How well do first-principles methods describe Ni21SnB20 (Pm-3m)?

### Volume
| source | value | notes |
|---|---|---|
| expt. | 8.83 Å³/atom | 295 K, diffraction |
| r²SCAN | 8.63 Å³/atom | calculated |